Calculated properties

[TASK] YAgSe2 (yttrium silver selenide) (P2/m, #10): calculated E_g (direct) = 2.712 eV
[hybrid DFT (HSE06)] cubic perovskite MgSnO3: calculated E_g (direct) = 3.667 eV
[LDA (VWN)] Sc2InAlN4 (scandium indium aluminum nitride) (P4mm, #99) (remark: doubtful: the gap is so narrow that the bands may be crossed or inverted): calculated E_g (direct) = 0.340 eV
[DD-r2SCANH] Na4SrP2 (R-3m): calculated E_g (direct) = 2.010 eV
[hybrid DFT (HSE06)] Ac4N2Te3 (C2/m, #12): calculated E_g (direct) = 2.008 eV, hole effective mass (harmonic mean over directions) = 1.167 mₑ
[hybrid DFT (HSE06)] CaYAsS (R3m): calculated E_g (direct) = 1.816 eV
[DSH] CsHF (C2/m, #12): calculated E_g (direct) = 10.97 eV
[HSE06+D3(BJ)] In3Ga3SSe5 (Cm, #8), (001) biaxial strain, ε = +0.5%: calculated E_g (direct) = 1.487 eV, strain energy = 0.277 meV/atom, average in-plane stress (σ_xx + σ_yy)/2 (tensile > 0) = 0.339 GPa
[revTPSS] BeGeN2 (I-42d, #122): calculated E_g (direct) = 3.183 eV; vs experiment: BeGeN2 (Pmc21): band gap 4.9 eV (powder, diffuse reflectance)
[DD-r2SCANH+SOC] La2SeF2Cl2 (R-3m, #166): calculated E_g (direct) = 4.533 eV
[hybrid DFT (HSE06)] Ag3AsS4 (Pmn2_1, #31): calculated E_g (direct) = 1.655 eV
[evGW0@r2SCAN] CsLiI2 (cesium lithium iodide) (P4/nmm, #129), uniaxially strained by +1.5% along [001]: calculated E_g (direct) = 6.309 eV
[hybrid DFT (HSE06)] Be2PN3 (Cmc2_1, #36), uniaxially strained by +0.75% along [001]: calculated E_g (direct) = 6.498 eV
[DSH] Ba4GeS5 (I4, #79): calculated E_g (direct) = 3.530 eV
[hybrid DFT (HSE06)] GeSi5 (I-4m2, #119), uniaxially strained by -1% along [110]: calculated E_g (direct) = 1.185 eV
[HLE17] ScAlO3 (scandium aluminum oxide) (Pmn2_1, #31): calculated E_g (direct) = 4.663 eV
[hybrid DFT (HSE06)] Zn2SeTe (Pmm2, #25): calculated E_g (direct) = 2.005 eV; vs experiment: ZnSe0.5Te0.5 (alloy, F-43m): band gap 2.12 eV
[r2SCANh+SOC] Au3AsS4 (Pmn2_1, #31) (remark: doubtful): calculated E_g (direct) = 0.477 eV
[DD-RSH-CAM] BaMgAsBr (P4/nmm, #129): calculated E_g (direct) = 2.268 eV
[vdW-DF3-opt1] Cs2HfCl4Br2 (C2/m, #12), (100) biaxial strain, ε = +1%: calculated E_g (direct) = 3.630 eV
[evGW0@r2SCAN] KLiCdSe2 (potassium lithium cadmium selenide) (I-4m2, #119): calculated E_g (direct) = 2.860 eV
[RS-DDH] F (Fmmm, #69), under 1 GPa pressure: calculated E_g (direct) = 10.57 eV
[DFT (r2SCAN)] LiCa2SbO (P4/mmm, #123): calculated E_g (direct) = 0.641 eV
[HLE17] gurimite (Ba3V2O8), uniaxially strained by -0.75% along [1-100]: calculated E_g (direct) = 3.913 eV; vs experiment: unstrained Ba3V2O8 (R-3m): optical gap 3.57 eV (powder, diffuse reflectance edge)
[HSE06+D3] HfMo2O8 (hafnium molybdenum oxide) (P-3m1, #164), -3.6% biaxial strain in (0001), no Poisson relaxation: calculated E_g (direct) = 4.917 eV, strain energy = 25.84 meV/atom, average in-plane stress (σ_xx + σ_yy)/2 (tensile > 0) = -7.128 GPa
[hybrid DFT (HSE06)] CsNa2Sb (cesium sodium antimonide) (R-3m, #166): calculated E_g (direct) = 0.850 eV
[HISS] Cd2SnSiAs4 (I-4, #82): calculated E_g (direct) = 1.302 eV, hole effective mass (harmonic mean over directions) = 0.189 mₑ
[hybrid DFT (HSE06)] C40 CrSi2 (P6222), -1% biaxial strain in the (0001) plane: calculated E_g (direct) = 1.673 eV, strain energy = 3.621 meV/atom, average in-plane stress (σ_xx + σ_yy)/2 (tensile > 0) = -5.125 GPa; vs experiment: unstrained CrSi2 (P6222): smallest direct gap 0.67 eV (optical absorption)
[DD-r2SCANH] ZnHOF (R3m, #160), initially R3m: calculated E_g (direct) = 7.614 eV
[hybrid DFT (HSE06)] YSeH (P6_3/mmc, #194): calculated E_g (direct) = 2.751 eV
[optB88-vdW] La3YIn4S12 (lanthanum yttrium indium sulfide) (Pm, #6): calculated E_g (direct) = 1.525 eV
[HSE06+D3(BJ)] AsH (Cm, #8): calculated E_g (direct) = 0.900 eV